1. Ag$_{2}$AuTi (space group No. 139): DFT-PBEsol computed band gap 0.0 eV
2. Al$_{2}$NP (space group No. 160), at 7.5 GPa: DFT-r2SCAN lowest optical phonon at the zone centre (negative if imaginary) 158.3 cm⁻¹
3. Sr$_{4}$Sb$_{2}$O (space group No. 107): DFT-r2SCAN mean electron effective mass 0.24 m_e
4. Sc2Cd (space group Cmcm): DFT-HSE06 formation energy -0.2 eV/atom
5. SnSr$_{2}$S$_{3}$ (space group No. 15): rev-vdW-DF2 mean electron effective mass 0.61 m_e
6. SrH$_{2}$Se$_{2}$ (space group No. 12): rev-vdW-DF2 highest zone-centre vibration of the computed cell 2271 cm⁻¹
7. rhombohedral Ca$_{3}$SiO$_{5}$, uniaxial strain ε = +0.5% along [0001]: DFT-r2SCAN lattice constant a 7.111 Å, lattice constant c 25.27 Å, density 3.083 g/cm³, mean distance to the nearest neighbour 1.953 Å, shortest distance from Si to its first shell of neighbours 1.621 Å, longest distance from Si to its first shell of neighbours 1.659 Å; vs experimental value: unstrained Ca3SiO5 (R, R3m): a = 7.057, c = 24.974 Å (single crystal, stabilised with Sr); unstrained Ca3SiO5 (hatrurite, R3m): density 3.02 g/cm³ (X-ray density)
8. Ta$_{6}$CN$_{5}$ (space group No. 38): r2SCAN+SOC volume 11 Å³/atom
9. Sc$_{3}$SiTeSe (space group No. 44): DFT-PBEsol (remark: doubtful: it relaxed to a cell whose proportions differ from the given one's by over 8%) volume 21 Å³/atom
10. CdMgSSe (space group R3m), +1.5% biaxial strain in the (0001) plane: DFT-r2SCAN lowest optical phonon at the zone centre (negative if imaginary) 32.25 cm⁻¹, mean electronic relative permittivity 4.929, long-wavelength refractive index (mean over directions) 2.220
11. Ga$_{2}$Mg (space group No. 155): DFT-r2SCAN phonon-limited resistivity at 300 K 18 μΩ cm
12. Ga$_{3}$BaSi (space group No. 107): PET-MAD-S 1.6 (machine-learned potential) bulk modulus 53 GPa
13. NiGeSb (space group R-3m), on the lattice of NiSnSb: DFT-r2SCAN density of states within about 0.2 eV of the Fermi level 0.573 states/eV per atom, Drude plasma energy (mean over directions) 5.603 eV, Drude plasma energy (in the basal plane) 5.462 eV, Drude plasma energy (along c) 5.877 eV, resistivity times mean free path, ρλ (mean over directions) 10.90 10⁻¹⁶ Ω m², resistivity times mean free path, ρλ (in the basal plane) 11.33 10⁻¹⁶ Ω m²
14. Ga2O3 (space group Ia-3), at 4.5 GPa: DFT-r2SCAN (remark: without LO-TO splitting) highest zone-center phonon frequency 743 cm-1; vs experimental value: Ga2O3 (beta, monoclinic, C2/m) at ambient pressure: highest zone-centre phonon 767.3 cm⁻¹ (293 K, polarized micro-Raman)
15. Al3B3As4Sb2 (space group P3m1): SG4 bulk modulus 83 GPa
16. InCuHf (space group No. 186): DFT-PBEsol volume 18 Å³/atom